| crystal | symmetry | case | experimental value | theory | remark | result |
|---|---|---|---|---|---|---|
| ZrSnTe4 | P2/m | - | - | r2SCAN+D3(BJ) | - | avg. interlayer spacing 6.679 Å |
| Ir3PtCu4 | C2/m | Au substituting for Cu (next to 6 Cu and 6 Ir), 1 in 16 | - | r²SCAN | - | substitution energy E_sub 0.25 eV |
| trigonal TiMo3C2N2 | P3m1 | neutral Ti on the Mo site (site 1 of 3), cell size N_atoms = 32 | - | r²SCAN | - | near-Fermi-level density of states (DOS, window half-width ≈ 0.4 eV) 0.340 states/eV per atom; spin polarization near EF -7.12 %; total magnetization of the cell 3.728 μ_B; largest single-site spin moment (m_max) 0.496 μ_B |
| trigonal IrNi2Sb6 | P-31m | (10-11) surface, film thickness 11.3 Å | - | HISS | - | near-Fermi-level density of states (DOS, window half-width ≈ 0.2 eV) 0.275 states/eV per atom |
| cubic RaCaScSbO6 | F-43m | - | - | HSE | - | atomic volume 13.6 A^3/atom |
| tetragonal Al2GeTe | I-42d | (110) surface, film thickness 14.8 Å | - | GGA-PBEsol | - | electron affinity (EA) 4.45 eV |
| tetragonal Mg2ZrRh4Ge | P4/mmm | Nb atom occupying a Zr lattice site, 1 out of 4 | - | PET-OMat-S (machine-learned potential) | - | substitution energy E_sub 1.31 eV |
| monoclinic Pd4Au3In2 | C2/m | neutral Au vacancy (next to 3 Au, 3 In and 6 Pd), pure-element reservoirs, 36-atom supercell | - | r²SCAN | - | formation energy 0.86 eV |
| tetragonal NaZnAsO4 | I-4 | - | - | GGA-PBEsol | - | atomic volume 14.4 A^3/atom |
| tetragonal Nb5Pd2 | I4/mmm | neutral interstitial C atom, cell size N_atoms = 35 | - | r2SCAN+SOC | - | near-Fermi-level density of states (DOS, window half-width ≈ 0.4 eV) 0.819 states/eV per atom |
| hexagonal Mn4NiAuN2 | P-6m2 | Co atom occupying a Ni lattice site, 1 out of 4 | - | r²SCAN | - | cell length a 2.856 Å; length of lattice vector c 12.87 Å; avg. dopant–NN distance (12 neighbors) 2.687 Å; relative change in volume per atom -0.025 % |
| tetragonal Li2CdSiS4 | I-4 | (100) surface, film thickness 8.4 Å | bulk Li2CdSiS4 (orthorhombic, Pmn21): band gap = 3.76 eV | GGA-PBEsol | - | calculated band gap 2.48 eV |
| monoclinic ordered PbSe0.5Te0.5 | P2/m | S atom occupying a Se lattice site (site 2 of 2), 1 out of 6 | undoped PbSe0.5Te0.5 (alloy, Fm-3m): band gap = 0.3 eV (300 K, optical gap) | TPSS | doubtful: the cells may differ in a second way, such as a distortion that only some of them made, so their differences needn't come from the stated change | calculated widest DOS gap near the Fermi level EF 0.655 eV |
| monoclinic NaNiSO4F | C2/c | Ca atom occupying a Na lattice site, 1 out of 4 | - | r²SCAN | not the ground state | cell length a 6.607 Å; length of lattice vector b 8.685 Å; length of lattice vector c 7.008 Å; avg. dopant–NN distance (5 neighbors) 2.369 Å; relative change in volume per atom 2.259 % |
| thortveitite-type In2Ge2O7 | C2/m | - | volume = 12.54 Å³/atom (diffraction) | HSE | - | atomic volume 13.0 A^3/atom |
| orthorhombic Cu2CdSiS4 | Pmn2_1 | Ca atom occupying a Cu lattice site, 1 out of 8 | undoped Cu2CdSiS4 (orthorhombic, Pmn21): band gap = 2.45 eV | HSE | - | calculated widest DOS gap near the Fermi level EF 1.901 eV; calculated energy gap between occupied and unoccupied states 0.000 eV |